{"formula": "TiSn2GeO8", "sg": "P-1", "xc": "MACE-MPA-0 (machine-learned potential)", "ΔE_mix vs. C2/m Sn3GeO8 and C2/m Ti3GeO8 [meV atom⁻¹]": 11.75}
{"formula": "ScCu2N2Cl(11-20) surface", "sg": "P-6m2", "case": "9.5 Å thick film", "xc": "AM05", "WF [eV]": 4.5}
{"formula": "Zn3As2P4", "sg": "P-43m", "xc": "DFT-PBE", "electronic density of states near the Fermi level (within about 0.4 eV) [states/eV per atom]": 0.236}
{"formula": "alpha-AgF2", "expt.": "band gap 2.2 eV (alpha-AgF2, ceramic, spectroscopic ellipsometry)", "xc": "PBEsol+D3(BJ)", "calculated VBM–CBM gap [eV]": 0.0}
{"formula": "zircon-type HfSiO4(110) surface", "case": "4.7 Å thick film", "xc": "DFT-PBEsol", "valence band maximum below the vacuum level [eV]": 7.9}
{"formula": "Cd5HgS3Te3", "sg": "P3m1", "case": "As replacing Te (AsTe) (site 2 of 3), 1 out of 9", "xc": "DFT-PBE", "remark": "doubtful", "net magnetic moment of the simulation cell (spin only) [μB]": 0.312, "maximum spin magnetic moment on a single atom [μB]": 0.050}
{"formula": "RuNi(10-10) surface", "sg": "R-3m", "case": "5.2 Å thick film", "xc": "DFT-r2SCAN", "WF [eV]": 4.7}
{"formula": "Al6As2PSb3", "sg": "P31m", "xc": "PBE+D3(BJ)", "mean atomic volume [Å³/atom]": 26}
{"formula": "AuBe(001) surface", "sg": "P213", "case": "11.6 Å thick film", "xc": "DFT-PBEsol", "mean nearest-neighbour distance [Å]": 2.396, "extent of the slab's atomic coordinates along the surface normal [Å]": 9.943, "shortest interatomic distance [Å]": 2.311}
{"formula": "Mg6TeSe5", "sg": "P31m", "xc": "r2SCAN+D3(BJ)", "mean atomic volume [Å³/atom]": 27}
{"formula": "Sn2GeSiO8", "sg": "C2", "case": "neutral Li interstitial, 24-atom cell, from the pure elements", "xc": "r2SCAN+rVV10", "remark": "doubtful: it includes the strain energy of another functional's geometry", "defect formation enthalpy ΔHf [eV]": -2.1}
{"formula": "CoAg", "sg": "R-3m", "case": "(11-20) surface, 5.4 Å film", "xc": "DFT-PBE", "γ_surf [J/m²]": 1.1}